First-principles data

| Crystal | Space group | System | Theory | Remark | ΔE_f [eV/atom] | measured |
|---|---|---|---|---|---|---|
| Cu6InBi | Pmm2 | - | PBE+SOC | doubtful: it includes the strain energy of another functional's geometry | 0.13 | - |
| ReSTe | P6_3mc | - | LDA | - | -0.17 | - |
| InBNAs | R3m | - | r2SCAN | doubtful: it includes the strain energy of another functional's geometry | -0.20 | - |
| 3C-SiC | F-43m | - | r2SCAN+rVV10 | doubtful: it includes the strain energy of another functional's geometry | -0.36 | formation enthalpy = -65.3 kJ/mol (cubic, beta, 298.15 K) |
| LaScO3 | P2_1/m | - | PBE | - | -3.49 | - |
| VSiC2 | P3m1 | - | PET-MAD-S 1.6 (machine-learned potential) | - | -0.14 | - |
| Hf3NbSi8 | C222 | - | r2SCAN | - | -0.49 | - |
| SiO2 | Ama2 | - | SevenNet-l3i5 (machine-learned potential) | - | -2.80 | SiO2 (low quartz (α-quartz), P3121): formation enthalpy = -910.9 kJ/mol (298 K) |
| WSeTe | P-3m1 | P-3m1-ordered, unlike-pair fraction 25% | PBE+D3(BJ) | - | -0.30 | - |
| Ti2CrMoAl12 | P4/mmm | - | PET-OMat-S (machine-learned potential) | - | -0.31 | - |
| PtCo3Si4 | R3 | - | MACE-MPA-0 (machine-learned potential) | - | -0.52 | - |
| SrNbO3 | P4/mbm | - | SevenNet-l3i5 (machine-learned potential) | - | -2.76 | - |
| La3LuO6 | Pm | - | MACE-MPA-0 (machine-learned potential) | - | -3.61 | - |
| CoPt | Pm-3m | - | PBE | - | 0.09 | CoPt (P4/mmm): formation enthalpy = -25 kJ/mol (thermochemical compilation) |
| YLuO3 | P2_1/m | - | PBEsol | - | -3.71 | - |
| Pd3Cd7 | Im-3m | - | PBEsol | - | -0.16 | - |
| LiCaSn2 | F-43m | - | RPBE | - | -0.28 | - |
| ordered NbS0.5Se1.5 | P3m1 | - | LDA | doubtful: it includes the strain energy of another functional's geometry | -0.98 | - |
| Co4N | P-43m | - | LDA | doubtful: it includes the strain energy of another functional's geometry | 0.14 | - |
| ordered GaP0.5As0.25Sb0.25 | Pmm2 | - | PBE | - | -0.29 | - |
| MgZn4SnO6 | P3m1 | - | RPBE | doubtful: it includes the strain energy of another functional's geometry | -1.47 | - |
| CuZnO2 | P4mm | - | r2SCAN+rVV10 | - | -0.90 | - |
| Ca2ZrPbO6 | P4/mmm | - | TPSS | - | -2.37 | - |
| PbSi9 | C2 | - | PET-OMAD-S (machine-learned potential) | - | 0.28 | - |
| Cs2AuPBr6 | P4/mmm | - | WC | doubtful: it includes the strain energy of another functional's geometry | -1.09 | - |
| In3As2Sb | I-4m2 | - | r2SCAN | - | -0.32 | - |
| NbV3Si3Ge | Pm | - | PET-OMat-S (machine-learned potential) | - | -0.27 | - |
| NaAgBr2 | P4/mmm | - | LDA | doubtful: it includes the strain energy of another functional's geometry | -1.12 | - |
| ordered MgGe0.5Si0.5O3 | R3 | - | r2SCAN | - | -2.70 | - |
| Zr8C3N5 | C2/m | C2/m-ordered, unlike-pair fraction 54% | r2SCAN+rVV10 | - | -1.72 | - |
| Fe4PtNi2 | R-3m | - | PBE | - | 0.01 | - |
| ordered GaP0.5Sb0.5 | P3m1 | - | PBEsol | - | -0.17 | - |